First-principles data

HSE run on Sr2PrSbO6 (#14) (remark: 4f moments left out) finished: net magnetization = 0.00 μB per atom
vdW-DF3-opt2 run on CaRhBe (#129) finished: D_calc = 4.60 g cm⁻³, ΔE vs. competing phases = 23 meV atom⁻¹, DOS at EF = 0.33 per eV per atom
DD-RSH-CAM with spin-orbit coupling run on BaCdOTe (#186) finished: theoretical band gap = 2.84 eV
r²SCAN run on Si2BP (#122) finished: theoretical band gap = 0.56 eV
Boltzmann equation in r2SCAN run on NiTeO4 (#14) finished: off-diagonal share of κ_lat at room temperature with the r2SCAN meta-GGA = 1.16 %, average frequency-normalised phonon broadening at room temperature at the r2SCAN level = 0.9 %
r²SCAN run on ZrNiIr (P63/mmc), (21-30) surface, no spin finished: E_vac − EF = 3.94 eV
HSE run on HfSnO4 (#65) finished: V/N = 12.3 A^3/atom
r²SCAN run on YMg2Cr3S8 (#166) finished: pressure coefficient dν/dP of the highest optical mode at Γ = 6.71 cm⁻¹ per GPa, Grüneisen parameter γ of the highest Γ-point mode = 1.39, pressure-induced shift rate of the highest-frequency Raman peak = 6.71 cm⁻¹ per GPa, min. mode Gruneisen parameter at Γ (wavenumbers over 50 cm⁻¹) = -0.61, bulk modulus B under hydrostatic conditions = 78 GPa, maximum zone-center phonon frequency without the nonanalytic correction = 377 cm-1
r²SCAN run on InSiS3 (#162) finished: net magnetization = 0.00 μB per atom
derived from AMSET without the carriers' screening of phonons (r2SCAN's bands fitted to HSE06's, with spin-orbit coupling), and from the phonons' Boltzmann equation (r2SCAN) run on ordered CdTe0.2S0.8 (#82), temperature: 300 finished: n-type zT_max at 600 K with κ_lat extrapolated from 300 K = 0.081
r²SCAN run on Ni6ZnSb (Fm-3m), (111) surface finished: surface energy γ = 1.60 J m⁻²
HSE run on NaV2O4 (#59) finished: V/N = 12.0 A^3/atom; vs lab value: NaV2O4 (C2/c): volume 11.58 Å³/atom (293 K, diffraction)
r²SCAN run on ordered Ge0.1875Si0.8125(101) slab (#1) (remark: may be polar) finished: surface energy γ = 1.56 J m⁻²
r²SCAN run on FeNi8(411) slab (#139) finished: E_vac − EF = 4.65 eV
r2SCAN+rVV10 run on Ga4Bi3As (#121) finished: V/N = 29.0 A^3/atom
r²SCAN run on PtAg2 (#71) finished: V/N = 16.5 A^3/atom